DFT-r2SCAN predicts that the (101) surface of LaZn2InAl in I-4m2 (ending in Zn over Al) has a vacuum work function of 4.29 eV. DFT-r2SCAN predicts that the B2 AgMg(100) surface in Pm-3m, no. 221 (top layer Ag, then Mg) has a vacuum work function of 4.08 eV. DFT-r2SCAN gives the Ga₃Pd₇(510) surface in C2/m, no. 12 (top layer Pd, then Pd and Pd₃Ga₃) a vacuum work function of 4.78 eV. DFT-r2SCAN gives the (0001) surface of CaCu5-type LaCu5 in P6/mmm (ending in 3 Cu over LaCu2) a vacuum work function of 4.59 eV. DFT-r2SCAN gives the Ni₃Co(001) surface in Pmmm, no. 47 (top layer Ni, then Co) a vacuum work function of 4.42 eV. DFT-r2SCAN gives the (10-11) surface of V4GeC2As in P-6m2 (ending in As over V and C) a vacuum work function of 4.68 eV. DFT-r2SCAN gives the CuNi₃Y₄(001) surface in Pmm2, no. 25 (top layer Y, then Cu) a vacuum work function of 2.81 eV. DFT-r2SCAN gives the (10-10) surface of CaCdSn in P-62m (ending in Ca over Sn) a vacuum work function of 3.12 eV. DFT-r2SCAN gives the (100) surface of A15 Nb3Al in Pm-3n (ending in half a plane of Nb over Nb2Al) a vacuum work function of 3.83 eV. DFT-r2SCAN gives the Al₂Au₂Sr(100) surface in P4/nmm, no. 129 (top layer Al2Au2Sr, then Al2Au2Sr) a vacuum work function of 3.79 eV. DFT-r2SCAN gives the Mo₃P(101) surface in I-42m, no. 121 (top layer half a layer of P, then Mo) a vacuum work function of 4.34 eV. DFT-r2SCAN predicts that the A15 V₃As(100) surface (top layer V₂As, then V) has a vacuum work function of 3.98 eV. DFT-r2SCAN predicts that the (10-11) surface of Mg2PtZn3 in R-3m (ending in Mg over Zn) has a vacuum work function of 4.08 eV. DFT-r2SCAN predicts that the CoGdSi(001) surface in P4/nmm, no. 129 (top layer Gd, then Si) has a vacuum work function of 2.82 eV. DFT-r2SCAN gives the (001) surface of CaRh2Ge2 in I4/mmm (ending in half a plane of Ca over Ge) a vacuum work function of 2.23 eV. DFT-r2SCAN predicts that the (0001) surface of BaMg2 in P63/mmc (ending in Ba over 3 Mg) has a vacuum work function of 1.92 eV. DFT-r2SCAN gives the Fe₆Si(0001) surface in R-3m, no. 166 (top layer Si, then Fe) a vacuum work function of 4.82 eV. DFT-r2SCAN gives the (101) surface of Ag2AuSiS4 in I-42m (ending in Au over S) a vacuum work function of 5.60 eV. DFT-r2SCAN gives the Ru₄CeP₁₂(211) surface in Im-3, no. 204 (top layer P, then P, P, P and Ru₂P₂) a vacuum work function of 5.15 eV. DFT-r2SCAN gives the Pt₂Ho(111) surface in Fd-3m, no. 227 (top layer half a layer of Ho, then 3 Pt) a vacuum work function of 3.24 eV. DFT-r2SCAN gives the Ga₃ZnCa₄(001) surface in Pmm2, no. 25 (top layer Ca, then Ga, Ga, Ca, Ca and Zn) a vacuum work function of 2.70 eV. DFT-r2SCAN gives the cubic Laves phase Mg₂La(111) surface (top layer half a layer of La, then 3 Mg) a vacuum work function of 2.96 eV. DFT-r2SCAN predicts that the L12 Pt₃Ti(110) surface in Pm-3m, no. 221 (top layer TiPt, then 2 Pt) has a vacuum work function of 3.54 eV. When Pt3Ti (Pm-3m) is measured, the work function is 5.02 eV (single crystal, (111) face, ultraviolet photoelectron spectroscopy). r2SCAN+rVV10 predicts that the (110) surface of LiBa2N in P42/nmc (ending in Ba over N) has a vacuum work function of 2.16 eV. DFT-r2SCAN gives the In₂Au(001) surface in P2₁/m, no. 11 (top layer half a layer of In, then In) a vacuum work function of 4.11 eV. DFT-r2SCAN gives the L21 SnCuRh₂(100) surface (top layer half a layer of CuSn, then 2 Rh) a vacuum work function of 4.52 eV. DFT-r2SCAN gives the Al₆Fe(001) surface in Cmcm, no. 63 (top layer 2 Al, then Al) a vacuum work function of 4.59 eV. DFT-r2SCAN gives the Sc₆Se₂S(010) surface in P2₁/c, no. 14 (top layer half a layer of Sc, then S) a vacuum work function of 3.34 eV. DFT-r2SCAN predicts that the Al₃Ho(110) surface in Pm-3m, no. 221 (top layer HoAl, then 2 Al) has a vacuum work function of 3.33 eV. r2SCAN+rVV10 gives the CdPo(111) surface in F-43m, no. 216 (top layer Po, then Cd) a vacuum work function of 5.87 eV. DFT-r2SCAN gives the ordered Ba₀.₂₅Sr₀.₅Ca₀.₂₅(111) surface in Fm-3m, no. 225 (top layer half a layer of Ba, then Sr) a vacuum work function of 2.36 eV. DFT-r2SCAN gives the (10-11) surface of La3Ga5TaO14 in P321 (ending in 2 O over La) a vacuum work function of 2.95 eV.